Computed values

Task: estimate the PBE+D4 result for the (110) face of aluminium antimonide (AlSb) (8.7 Å film).
Answer: valence band maximum below the vacuum level 5.0 eV
As measured, it has an ionisation energy of 5.22 eV ((110) face).

Q: What does PBE+D3 give for a 2D sheet of BiSbTe3 (P2/m) (2 layers)?
A: The valence band maximum below the vacuum level is 4.9 eV.

Q: What does HSE03 give for the HfO4W(100) surface (P21) (9.8 Å film)?
A: The valence band maximum below the vacuum level is 4.9 eV.

Task: estimate the DFT-PBEsol result for the ordered Ge0.5Sn0.5O2(010) surface (Cmmm) (13.1 Å film).
Answer: valence band maximum below the vacuum level 7.5 eV

Task: estimate the HSEsol result for the (100) surface of GeSi5 (Imm2) (7.8 Å film, hydrogen-capped).
Answer: valence band maximum below the vacuum level 5.2 eV

Task: estimate the HSE06@PBE result for a sheet of monoclinic InSe (C2/m) (2 layers).
Answer: valence band maximum below the vacuum level 5.8 eV

Q: What does DFT-HSE06 give for a film with its surfaces parallel to the (001) planes of tin(IV) oxide (SnO2) (about 8 Å thick)?
A: The valence band maximum below the vacuum level is 7.7 eV.

Task: estimate the DFT-r2SCAN result for the ordered ZnSe0.2Te0.8(11-20) surface (R3m) (6.4 Å film).
Answer: valence band maximum below the vacuum level 5.5 eV

Task: estimate the LAK result for a 2D sheet of ordered GeSe0.5S0.5.
Answer: valence band maximum below the vacuum level 4.7 eV

Q: What does PBE+D3(BJ) give for the (110) surface of Al3PN2 (Cmc21) (5.0 Å film)?
A: The valence band maximum below the vacuum level is 6.0 eV.

Task: estimate the HSE06+D3(BJ) result for the alpha-quartz silicon(IV) oxide(0001) surface (P3121) (16.4 Å film).
Answer: valence band maximum below the vacuum level 9.6 eV
Experimentally, SiO2 (amorphous) has an ionisation energy of 9.4 eV.

Task: estimate the DFT-PBEsol result for the (11-20) surface of Pb5S4Se (R-3m) (4.2 Å film).
Answer: valence band maximum below the vacuum level 4.8 eV

Task: estimate the PBE+D4 result for the Cl2Hg3O2(001) surface (P21/c) (12.8 Å film) (remark: doubtful: the cells may differ in a second way, such as a distortion that only some of them made, so their differences needn't come from the stated change).
Answer: valence band maximum below the vacuum level 7.0 eV

Q: What does DFT-PBE give for the (10-10) face of magnesium telluride (MgTe) (P63mc) (12.0 Å film)?
A: The valence band maximum below the vacuum level is 5.6 eV.

Q: What does DFT-r2SCAN give for the (001) face of anhydrite (anhydrous calcium sulfate) (Cmcm) (7.0 Å film)?
A: The valence band maximum below the vacuum level is 7.5 eV.

Q: What does DFT-r2SCAN give for the CN4Si2(010) surface (P21/m) (4.1 Å film)?
A: The valence band maximum below the vacuum level is 5.7 eV.

Q: What does DFT-PBE give for the La4O9Y2(001) surface (C2/m) (8.8 Å film)?
A: The valence band maximum below the vacuum level is 4.9 eV.

Task: estimate the DFT-PBE result for the (10-10) surface of wurtzite ZnSe (P63mc) (10.4 Å film).
Answer: valence band maximum below the vacuum level 5.7 eV
Experiment gives ZnSe (F-43m) an ionisation energy of 6.7 eV (approximate).

Task: estimate the DFT-PBEsol result for the (11-20) face of AISe (AgInSe2) (P3m1) (6.4 Å film).
Answer: valence band maximum below the vacuum level 5.3 eV

Q: What does DFT-PBE give for the (110) surface of cubic BAs (F-43m) (11.8 Å film)?
A: The valence band maximum below the vacuum level is 5.2 eV.

Task: estimate the PW91 result for a 2D sheet of PtS4Sn (P2/m) (1 layer).
Answer: valence band maximum below the vacuum level 6.1 eV

Task: estimate the DFT-PBEsol result for the (10-10) surface of wurtzite HgTe (P63mc) (12.0 Å film).
Answer: valence band maximum below the vacuum level 4.9 eV
Experimentally, HgTe (F-43m) has an ionisation energy of 5.5 eV (photoelectric threshold).

Task: estimate the DFT-PBEsol result for the ordered Mg0.5Zn0.5O(11-20) surface (P3m1) (4.9 Å film).
Answer: valence band maximum below the vacuum level 5.7 eV

Q: What does DFT-PBEsol give for the ordered In0.75Ga0.25P(11-20) surface (R3m) (10.2 Å film)?
A: The valence band maximum below the vacuum level is 5.2 eV.

Task: estimate the DFT (LDA) result for the ordered Hf0.5Ti0.5O2(100) surface (P-421m) (7.0 Å film).
Answer: valence band maximum below the vacuum level 7.9 eV

Task: estimate the LAK result for a Cr substitutional on W (CrW) in a sheet of SSeW (25% Cr) (remark: doubtful).
Answer: valence band maximum below the vacuum level 5.2 eV

Q: What does DFT-PBEsol give for the N2TaW(11-20) surface (P3m1) (6.1 Å film)?
A: The valence band maximum below the vacuum level is 4.0 eV.

Task: estimate the DFT-PBE result for the (100) surface of MgCu2O3 (Pmmn) (8.1 Å film).
Answer: valence band maximum below the vacuum level 4.6 eV

Task: estimate the PBE+D3(BJ) result for a 2D sheet of ordered Sb2S0.5Se0.5Te2 (Cm) (1 layer) (remark: doubtful).
Answer: valence band maximum below the vacuum level 5.6 eV

Q: What does r2SCAN+D3(BJ) give for a 2D sheet of MoSSe (P-3m1) (5 layers) (remark: doubtful)?
A: The valence band maximum below the vacuum level is 4.9 eV.

Q: What does r2SCAN+rVV10 give for a 2D sheet of paraguanajuatite (dibismuth triselenide) (3 layers)?
A: The valence band maximum below the vacuum level is 5.7 eV.

Task: estimate the DFT (LDA) result for a sheet of α-SnS (Pnma) (3 layers).
Answer: valence band maximum below the vacuum level 4.7 eV
In experiments on SnS (Pnma), the ionisation energy is 4.71 eV (single crystal, 300 K, XPS).